Computed values

At the revTPSS level, MgZnGe2Te6 (space group Pm, no. 6) (remark: doubtful: it includes the strain energy of another functional's geometry) shows an E_f of -0.2 eV atom⁻¹.
According to LDA, an IrPtAl3(11-20) slab (space group P3m1, no. 156) (film thickness 8.4 Å) has a DOS near EF (about ±0.2 eV) of 0.476 states/eV per atom.
At the PET-MAD-S 1.6 (machine-learned potential) level, Sc3Al2N5 (space group Immm) shows an atomic volume of 10 Å3/atom.
At the MACE-MPA-0 (machine-learned potential) level, a Pb2SeTe(11-20) slab (space group R-3m, no. 166) (film thickness 6.8 Å) shows a surface energy σ of 0.4 J/m2.
At the HSE06@PBE level, the (001) surface of rock-salt MgSe (space group Fm-3m) (13.6 Å film) shows an E_vac − E_VBM of 5.8 eV.
According to SevenNet-l3i5 (machine-learned potential), HfNb2TiO8 (space group Cmm2, no. 35) has an atomic volume of 12 Å3/atom.
According to TPSS, a neutral Pd vacancy defect in CaPd2Si2 (space group I4/mmm, no. 139) (25 atoms per supercell, pure elements as reference) (remark: doubtful: it includes the strain energy of another functional's geometry) has an E_f of 2.0 eV.
According to GGA-PBE, Na5Cl3I2 (space group C2/m) has a shortest interatomic distance of 2.791 angstrom.
According to HSE, a CdHgTe2(110) slab (space group Pmc2_1, no. 26) (film thickness 11.9 Å) has a CBM depth below vacuum of 4.1 eV.
According to GGA-PBEsol, rock-salt ZnO (space group Fm-3m) (remark: doubtful) has a length of lattice vector a of 4.274 angstrom. Experiment gives it a = 4.275 Å (rocksalt, powder, 298 K, quenched to 1 bar, X-ray diffraction).
At the revTPSS level, a neutral Cs vacancy defect in CsHg2 (space group Fd-3m, no. 227) (24-atom supercell, Hg-rich conditions) (remark: doubtful: it includes the strain energy of another functional's geometry) shows an E_f of 0.2 eV.
At the HSEsol level, a sheet of BiSb3Te6 (space group Cm) (2 layers) shows a theoretical band gap of 0.6 eV. When bulk BiSb3Te6 (alloy, R-3m) is measured, the band gap is 0.17 eV (FTIR absorption edge).